{"compound": "AsS₃Zn", "space_group": "C2/m", "system": "+1.5% equibiaxial strain in (001)", "method": "PBEsol+D3(BJ)", "volume [Å³/atom]": 19.5}
{"compound": "wolfram", "space_group": "P6/mmm", "method": "HSE06", "volume [Å³/atom]": 16.2, "experiment": "W (Im-3m): volume 15.85 Å³/atom (298 K, diffraction)"}
{"compound": "AsBiCa₂Cu₂", "space_group": "Amm2", "method": "HSEsol", "volume [Å³/atom]": 21.9}
{"compound": "cadmium metastannate", "space_group": "Cmcm", "method": "HISS", "volume [Å³/atom]": 11.8}